DFT-r2SCAN gives Mg2BiI (I-42d) a volume of 37 Å³/atom.
r2SCAN+rVV10 predicts that LiSbF6 (R-3) has a volume of 12 Å³/atom.
DFT-PBE gives ScNi4Pd (F-43m) a volume of 13 Å³/atom.
r2SCAN+rVV10 gives ferroelectric LiNbO3 a volume of 10 Å³/atom. Experimentally, it has a volume of 10.62 Å³/atom (293 K, diffraction).
DFT-r2SCAN predicts that KNaHgO2 (P4/nmm) has a volume of 21 Å³/atom.
r2SCAN+rVV10 predicts that ThGeSi (I-4m2) (no spin) has a volume of 21 Å³/atom.
r2SCAN+rVV10 predicts that ScPdAs (P63mc) has a volume of 18 Å³/atom.
optB86b-vdW predicts that PdSn7F32 (P4/mmm) has a volume of 13 Å³/atom.
DFT-r2SCAN predicts that ReAlSi (I4mm) has a volume of 13 Å³/atom.
DFT-r2SCAN gives PaIr3B2 (P6/mmm) a volume of 14 Å³/atom.
DFT-r2SCAN predicts that K2MgAs2O7 (P-421m) has a volume of 16 Å³/atom.
r2SCAN+rVV10 gives CdP2H6I2 (Imma) a volume of 20 Å³/atom.